DFT results

## KSrCO3F [P-6m2], +1% biaxial strain in the (0001) plane
PBEsol results
computed smallest direct gap: 4.315 eV
lab value: unstrained KSrCO3F (P-6m2): optical gap 6.36 eV (single crystal, UV transmission cut-off wavelength)

## delafossite LuAgO₂, +1% axial strain in the [11-20] direction
PBEsol results
remark: without LO-TO splitting
top optical phonon: 618 cm⁻¹

## ordered Sc₀.₇₅Ga₀.₂₅N [P4/mmm]
r²SCAN results
shear modulus (Hill average): 155.2 GPa
Young's modulus (Hill average): 374.6 GPa
elastic constant C11: 433.0 GPa
elastic constant C12: 65.79 GPa
elastic constant C13: 132.9 GPa

## Cr2Se3 [R-3], on the lattice of Cr2S3
MACE-MPA-0 (machine-learned potential) results
remark: without LO-TO splitting
top optical phonon: 252 cm⁻¹

## EuAu₃ [Fm-3m]
PBEsol results
mean Fermi velocity: 2.392 10⁵ m/s
largest spin moment on one atom: 6.414 μB

## TiSnSe₄, isolated sheet, ε_biax = +4.8% in plane
PBE results
mean distance to the nearest neighbour: 2.650 Å
height between the outermost atoms: 3.001 Å
shortest distance from Sn to its first shell of neighbours: 2.755 Å
longest distance from Sn to its first shell of neighbours: 2.840 Å

## Ag6InPb [P4/mmm]
PBEsol results
density of states within about 0.2 eV of the Fermi level: 0.290 states/eV per atom

## Hf₅C₂N₃ [R-3m], (0001) in-plane biaxial strain of +2.4%
optB88-vdW results
density of states within about 0.2 eV of the Fermi level: 0.234 states/eV per atom

## Co2Ge [Pnma], -2.25% uniaxial strain along [100]
LDA results
density of states within about 0.4 eV of the Fermi level: 1.058 states/eV per atom
spin polarisation near the Fermi level: -40.30 %
largest spin moment on one atom: 0.878 μB

## WCoNi₂ [F-43m]
SevenNet-l3i5 (machine-learned potential) results
energy of formation: -0.01 eV per atom

## ordered In₀.₃₇₅Ga₀.₆₂₅Se, isolated sheet, ε_biax = +1% in plane
SevenNet-l3i5 (machine-learned potential) results
energy relative to the unstrained cell: 1.544 meV/atom
mean in-plane stress, positive in tension: 0.729 N/m

## Si (elemental silicon) [C2/m], (001) in-plane biaxial strain of +0.8%
PET-OMat-S (machine-learned potential) results
lowest optical phonon at the zone centre (negative if imaginary): 108.2 cm⁻¹

## Mg3CuZn2O6 [P3m1]
PBEsol results
energy of formation: -1.87 eV per atom

## VNbO₄ [I4₁md]
PBE results
density of states within about 0.4 eV of the Fermi level: 0.395 states/eV per atom
spin polarisation near the Fermi level: 89.42 %
largest spin moment on one atom: 1.685 μB

## NiAs-type AlP [P63/mmc], +1% biaxial strain in the (0001) plane
r²SCAN results
mean in-plane stress, positive in tension: 2.315 GPa

## CuRu₃Al₂ [P-3m1]
PET-OMat-S (machine-learned potential) results
lowest optical phonon at the zone centre (negative if imaginary): 122.7 cm⁻¹